Calculated properties

Q: What does r2SCAN give for V₃₂N₃ [#10]?
A: The Drude plasma frequency is 3.58 eV, the root-mean-square Fermi velocity is 2.39 ×10⁵ m/s, the product of resistivity and mean free path is 9.75 ×10⁻¹⁶ Ω m², the ω_p,min is 2.27 eV, the ω_p,max is 5.27 eV and the best-axis ρλ is 4.66 ×10⁻¹⁶ Ω m².

Task: estimate the r2SCAN result for BaSrAuGe₃ [#69].
Answer: Drude plasma frequency 1.62 eV, root-mean-square Fermi velocity 3.79 ×10⁵ m/s, product of resistivity and mean free path 82.6 ×10⁻¹⁶ Ω m², ω_p,min 1.11 eV, ω_p,max 2.13 eV and best-axis ρλ 48.8 ×10⁻¹⁶ Ω m²

Q: What does r2SCAN give for Hf6C5O [C2/m]?
A: The Drude plasma frequency is 5.09 eV, the root-mean-square Fermi velocity is 8.15 ×10⁵ m/s, the product of resistivity and mean free path is 15.7 ×10⁻¹⁶ Ω m², the ω_p,min is 4.99 eV, the ω_p,max is 5.14 eV and the best-axis ρλ is 15.3 ×10⁻¹⁶ Ω m².

Q: What does r2SCAN give for ordered Ba₀.₂Ca₀.₈Pd [#123]?
A: The Drude plasma frequency is 3.18 eV, the root-mean-square Fermi velocity is 5.59 ×10⁵ m/s, the product of resistivity and mean free path is 29.9 ×10⁻¹⁶ Ω m², the ω_p,min is 3.09 eV, the ω_p,max is 3.35 eV and the best-axis ρλ is 29.4 ×10⁻¹⁶ Ω m².

Q: What does r2SCAN give for Fe₂Co [#139]?
A: The Drude plasma frequency is 6.65 eV, the root-mean-square Fermi velocity is 8.15 ×10⁵ m/s, the product of resistivity and mean free path is 10.4 ×10⁻¹⁶ Ω m², the ω_p,min is 6.62 eV, the ω_p,max is 6.66 eV and the best-axis ρλ is 9.90 ×10⁻¹⁶ Ω m².

Q: What does r2SCAN give for Zr₅Sb₃N [#193]?
A: The Drude plasma frequency is 2.47 eV, the root-mean-square Fermi velocity is 2.69 ×10⁵ m/s, the product of resistivity and mean free path is 23.6 ×10⁻¹⁶ Ω m², the ω_p,min is 2.02 eV, the ω_p,max is 3.19 eV and the best-axis ρλ is 14.5 ×10⁻¹⁶ Ω m².

Q: What does r2SCAN give for Hf3TiP4 [P3m1]?
A: The Drude plasma frequency is 2.99 eV, the root-mean-square Fermi velocity is 4.36 ×10⁵ m/s, the product of resistivity and mean free path is 26.4 ×10⁻¹⁶ Ω m², the ω_p,min is 2.12 eV, the ω_p,max is 3.34 eV and the best-axis ρλ is 21.8 ×10⁻¹⁶ Ω m².

Task: estimate the r2SCAN result for Sc₃ZrS₄ [#13].
Answer: Drude plasma frequency 4.74 eV, root-mean-square Fermi velocity 5.52 ×10⁵ m/s, product of resistivity and mean free path 12.9 ×10⁻¹⁶ Ω m², ω_p,min 4.14 eV, ω_p,max 5.39 eV and best-axis ρλ 10.0 ×10⁻¹⁶ Ω m²

Q: What does r2SCAN give for La₂Cu₇In₃ [#10]?
A: The Drude plasma frequency is 4.33 eV, the root-mean-square Fermi velocity is 5.36 ×10⁵ m/s, the product of resistivity and mean free path is 14.9 ×10⁻¹⁶ Ω m², the ω_p,min is 3.80 eV, the ω_p,max is 4.81 eV and the best-axis ρλ is 12.3 ×10⁻¹⁶ Ω m².

Q: What does r2SCAN give for Y₄NiGa₃ [#25]?
A: The Drude plasma frequency is 2.70 eV, the root-mean-square Fermi velocity is 3.12 ×10⁵ m/s, the product of resistivity and mean free path is 22.0 ×10⁻¹⁶ Ω m², the ω_p,min is 1.48 eV, the ω_p,max is 3.37 eV and the best-axis ρλ is 14.5 ×10⁻¹⁶ Ω m².

Q: What does r2SCAN give for Sc₄Ni₃C₅ [#12]?
A: The Drude plasma frequency is 2.26 eV, the root-mean-square Fermi velocity is 2.62 ×10⁵ m/s, the product of resistivity and mean free path is 26.8 ×10⁻¹⁶ Ω m², the ω_p,min is 1.65 eV, the ω_p,max is 2.80 eV and the best-axis ρλ is 19.6 ×10⁻¹⁶ Ω m².

Q: What does r2SCAN+rVV10 give for Cs₃HgBr₆ [#36]?
A: The Drude plasma frequency is 2.13 eV, the root-mean-square Fermi velocity is 12.6 ×10⁵ m/s, the product of resistivity and mean free path is 137 ×10⁻¹⁶ Ω m², the ω_p,min is 0.00 eV, the ω_p,max is 3.68 eV and the best-axis ρλ is 45.6 ×10⁻¹⁶ Ω m².

Task: estimate the r2SCAN result for Sr₄IrGa [#15].
Answer: Drude plasma frequency 1.88 eV, root-mean-square Fermi velocity 3.70 ×10⁵ m/s, product of resistivity and mean free path 56.2 ×10⁻¹⁶ Ω m², ω_p,min 1.54 eV, ω_p,max 2.34 eV and best-axis ρλ 40.5 ×10⁻¹⁶ Ω m²

Task: estimate the r2SCAN result for Pd₆As [#123].
Answer: Drude plasma frequency 4.54 eV, root-mean-square Fermi velocity 4.62 ×10⁵ m/s, product of resistivity and mean free path 11.8 ×10⁻¹⁶ Ω m², ω_p,min 4.17 eV, ω_p,max 4.71 eV and best-axis ρλ 11.3 ×10⁻¹⁶ Ω m²

Q: What does r2SCAN give for In₄SnBi [#51]?
A: The Drude plasma frequency is 6.31 eV, the root-mean-square Fermi velocity is 10.1 ×10⁵ m/s, the product of resistivity and mean free path is 13.2 ×10⁻¹⁶ Ω m², the ω_p,min is 5.25 eV, the ω_p,max is 7.02 eV and the best-axis ρλ is 10.9 ×10⁻¹⁶ Ω m².

Q: What does r2SCAN give for PdCu₇Zn₄ [#2]?
A: The Drude plasma frequency is 7.74 eV, the root-mean-square Fermi velocity is 10.1 ×10⁵ m/s, the product of resistivity and mean free path is 8.55 ×10⁻¹⁶ Ω m², the ω_p,min is 7.17 eV, the ω_p,max is 8.31 eV and the best-axis ρλ is 7.53 ×10⁻¹⁶ Ω m².

Q: What does r2SCAN give for SrCu₂Ga [#59]?
A: The Drude plasma frequency is 4.61 eV, the root-mean-square Fermi velocity is 6.01 ×10⁵ m/s, the product of resistivity and mean free path is 15.6 ×10⁻¹⁶ Ω m², the ω_p,min is 1.95 eV, the ω_p,max is 5.54 eV and the best-axis ρλ is 11.1 ×10⁻¹⁶ Ω m².

Task: estimate the r2SCAN result for SrNiSi [#198].
Answer: Drude plasma frequency 2.47 eV, root-mean-square Fermi velocity 4.97 ×10⁵ m/s and product of resistivity and mean free path 40.3 ×10⁻¹⁶ Ω m²

Task: estimate the r2SCAN result for V₂ZnAl [#123].
Answer: Drude plasma frequency 3.34 eV, root-mean-square Fermi velocity 4.31 ×10⁵ m/s, product of resistivity and mean free path 20.1 ×10⁻¹⁶ Ω m², ω_p,min 2.80 eV, ω_p,max 3.58 eV and best-axis ρλ 18.9 ×10⁻¹⁶ Ω m²

Task: estimate the r2SCAN result for Ni [#139].
Answer: Drude plasma frequency 7.78 eV, root-mean-square Fermi velocity 4.93 ×10⁵ m/s, product of resistivity and mean free path 4.54 ×10⁻¹⁶ Ω m², ω_p,min 7.46 eV, ω_p,max 8.39 eV and best-axis ρλ 3.50 ×10⁻¹⁶ Ω m²
When Ni (Fm-3m) is measured, the plasma energy is 4.88 eV (Drude fit by eye to infrared optical constants) and the product of resistivity and mean free path is 18.3 10⁻¹⁶ Ω m² (film, 295 K, by Fuchs' model, Fuchs-Sondheimer fit of resistivity against thickness).

Task: estimate the r2SCAN result for Y2Rh4GaGe3 [P-4m2].
Answer: Drude plasma frequency 4.06 eV, root-mean-square Fermi velocity 4.08 ×10⁵ m/s, product of resistivity and mean free path 13.5 ×10⁻¹⁶ Ω m², ω_p,min 2.84 eV, ω_p,max 4.54 eV and best-axis ρλ 11.1 ×10⁻¹⁶ Ω m²

Task: estimate the r2SCAN result for MgSc₃S₄ [#139].
Answer: Drude plasma frequency 4.70 eV, root-mean-square Fermi velocity 6.51 ×10⁵ m/s, product of resistivity and mean free path 15.1 ×10⁻¹⁶ Ω m², ω_p,min 2.42 eV, ω_p,max 5.50 eV and best-axis ρλ 11.3 ×10⁻¹⁶ Ω m²

Task: estimate the r2SCAN result for ScMnSb₂ [#129].
Answer: Drude plasma frequency 3.49 eV, root-mean-square Fermi velocity 6.50 ×10⁵ m/s, product of resistivity and mean free path 31.1 ×10⁻¹⁶ Ω m², ω_p,min 1.02 eV, ω_p,max 4.21 eV and best-axis ρλ 21.8 ×10⁻¹⁶ Ω m²

Task: estimate the r2SCAN result for Sr2LaPd2 [P4/mbm].
Answer: Drude plasma frequency 2.53 eV, root-mean-square Fermi velocity 3.09 ×10⁵ m/s, product of resistivity and mean free path 25.3 ×10⁻¹⁶ Ω m², ω_p,min 2.24 eV, ω_p,max 3.01 eV and best-axis ρλ 19.5 ×10⁻¹⁶ Ω m²

Task: estimate the r2SCAN result for LiMg₂Tl [#225].
Answer: Drude plasma frequency 4.14 eV, root-mean-square Fermi velocity 7.66 ×10⁵ m/s and product of resistivity and mean free path 23.9 ×10⁻¹⁶ Ω m²

Q: What does r2SCAN give for Y₃Mg₃PdCuAu [#174]?
A: The Drude plasma frequency is 3.93 eV, the root-mean-square Fermi velocity is 4.08 ×10⁵ m/s, the product of resistivity and mean free path is 14.1 ×10⁻¹⁶ Ω m², the ω_p,min is 3.31 eV, the ω_p,max is 4.94 eV and the best-axis ρλ is 8.90 ×10⁻¹⁶ Ω m².

Q: What does r2SCAN give for MnNiRh₃ [#62]?
A: The Drude plasma frequency is 2.97 eV, the root-mean-square Fermi velocity is 2.00 ×10⁵ m/s, the product of resistivity and mean free path is 12.5 ×10⁻¹⁶ Ω m², the ω_p,min is 1.78 eV, the ω_p,max is 3.76 eV and the best-axis ρλ is 8.32 ×10⁻¹⁶ Ω m².

Q: What does r2SCAN give for V2Zn2Ga [Cmcm]?
A: The Drude plasma frequency is 3.38 eV, the root-mean-square Fermi velocity is 3.98 ×10⁵ m/s, the product of resistivity and mean free path is 20.0 ×10⁻¹⁶ Ω m², the ω_p,min is 1.79 eV, the ω_p,max is 4.10 eV and the best-axis ρλ is 14.0 ×10⁻¹⁶ Ω m².

Q: What does r2SCAN give for Sc₅ZrSn₃ [#193]?
A: The Drude plasma frequency is 2.64 eV, the root-mean-square Fermi velocity is 3.09 ×10⁵ m/s, the product of resistivity and mean free path is 23.2 ×10⁻¹⁶ Ω m², the ω_p,min is 1.77 eV, the ω_p,max is 3.83 eV and the best-axis ρλ is 11.7 ×10⁻¹⁶ Ω m².

Task: estimate the r2SCAN result for Ru₃Al₂Sn [#123].
Answer: Drude plasma frequency 6.46 eV, root-mean-square Fermi velocity 5.73 ×10⁵ m/s, product of resistivity and mean free path 8.43 ×10⁻¹⁶ Ω m², ω_p,min 6.02 eV, ω_p,max 6.67 eV and best-axis ρλ 8.03 ×10⁻¹⁶ Ω m²

Task: estimate the r2SCAN result for Y₄ScAg [#123].
Answer: Drude plasma frequency 2.85 eV, root-mean-square Fermi velocity 2.95 ×10⁵ m/s, product of resistivity and mean free path 19.7 ×10⁻¹⁶ Ω m², ω_p,min 1.38 eV, ω_p,max 3.35 eV and best-axis ρλ 14.4 ×10⁻¹⁶ Ω m²

Q: What does r2SCAN give for Ca₄Zn₃ [#166]?
A: The Drude plasma frequency is 2.88 eV, the root-mean-square Fermi velocity is 4.14 ×10⁵ m/s, the product of resistivity and mean free path is 27.7 ×10⁻¹⁶ Ω m², the ω_p,min is 2.77 eV, the ω_p,max is 3.11 eV and the best-axis ρλ is 25.2 ×10⁻¹⁶ Ω m².